Computed values

Formula & Space group & Case & Theory & Remark & Result & experiment \\
\hline
hexagonal Nd$_{2}$Co$_{12}$P$_{7}$ & P-6 & - & PBE & - & lattice constant a 9.079 Å; lattice constant c 3.628 Å & - \\
hexagonal WMoCo$_{6}$ & P-6m2 & under 5 GPa & PBEsol & - & lattice constant a 5.012 Å; lattice constant c 4.013 Å; D$_{calc}$ 12.04 g cm⁻³; mean NN distance 2.447 Å; shortest W–neighbor distance in the first coordination shell 2.503 Å; first-shell W bond distance (max.) 2.506 Å & - \\
rhombohedral Cd$_{2}$AsF & R3m & under 2 GPa & PBE & - & lattice constant a 4.509 Å; lattice constant c 13.38 Å; D$_{calc}$ 6.737 g cm⁻³; mean NN distance 2.532 Å; average distance from the Cd site to its 4 nearest neighbors 2.609 Å & - \\
monoclinic GeSiO$_{4}$ & C2 & under biaxial strain of -1.2% in the (001) plane & PBE & - & lattice constant a 4.984 Å; lattice constant b 8.878 Å; lattice constant c 8.566 Å; D$_{calc}$ 2.887 g cm⁻³; mean NN distance 1.657 Å; shortest Ge–neighbor distance in the first coordination shell 1.742 Å & - \\
Sb2SeTe2 & C2/m & - & PBEsol & - & lattice constant a 19.83 Å; lattice constant b 4.188 Å; lattice constant c 7.241 Å; D$_{calc}$ 6.442 g cm⁻³; mean NN distance 2.893 Å; β angle of the conventional unit cell 97.97 degrees & - \\
ScRh3Co3P4 & P-6m2 & - & PBE & - & lattice constant a 6.849 Å; lattice constant c 3.478 Å & - \\
monoclinic zirconium tetrachloride & P2/c & uniaxial strain ∥ [100]: -3% & PBE+D3(BJ) & - & lattice constant a 6.136 Å; lattice constant b 7.490 Å; lattice constant c 6.180 Å; D$_{calc}$ 2.832 g cm⁻³; mean NN distance 2.393 Å; shortest Cl–neighbor distance in the first coordination shell 2.325 Å & ZrCl4 (P2/c): a = 6.361, b = 7.407, c = 6.256 Å (X-ray diffraction, on the paper's own axes); unstrained ZrCl4 (monoclinic, P2/c): density 2.8 g/cm³ \\
MnFe2 & P-3m1 & - & LDA & - & lattice constant a 2.401 Å; lattice constant c 5.877 Å; D$_{calc}$ 9.432 g cm⁻³; mean NN distance 2.396 Å & - \\
HgGeTe$_{2}$ & - & isolated sheet & PBEsol & - & lattice constant a 4.341 Å; mean NN distance 2.701 Å; separation of the outermost nuclei along the surface normal 4.976 Å; shortest Ge–neighbor distance in the first coordination shell 2.634 Å; first-shell Ge bond distance (max.) 2.816 Å & - \\
2H-MoTe2 & P63/mmc & +3% biaxial strain in the (0001) plane & rev-vdW-DF2 & - & lattice constant a 3.640 Å; lattice constant c 13.85 Å; D$_{calc}$ 7.339 g cm⁻³; mean NN distance 2.753 Å; shortest Mo–neighbor distance in the first coordination shell 2.753 Å; first-shell Mo bond distance (max.) 2.753 Å & unstrained MoTe2 (2H, P63/mmc): a = 3.519, c = 13.964 Å (slightly Te-deficient, MoTe2-x with x 0.01-0.1); unstrained MoTe2 (P63/mmc): density 7.7 g/cm³ \\
hexagonal Mn$_{6}$PtAl$_{2}$ & P-62m & - & PBEsol & doubtful & lattice constant a 6.912 Å; lattice constant c 2.554 Å; D$_{calc}$ 9.092 g cm⁻³; mean NN distance 2.422 Å; shortest Pt–neighbor distance in the first coordination shell 2.456 Å; first-shell Pt bond distance (max.) 2.554 Å & - \\
hexagonal RuMoCN & P-6m2 & under 6 GPa & PBEsol & - & lattice constant a 2.849 Å; lattice constant c 11.05 Å; D$_{calc}$ 9.541 g cm⁻³; mean NN distance 2.122 Å; shortest N–neighbor distance in the first coordination shell 2.109 Å; first-shell N bond distance (max.) 2.196 Å & - \\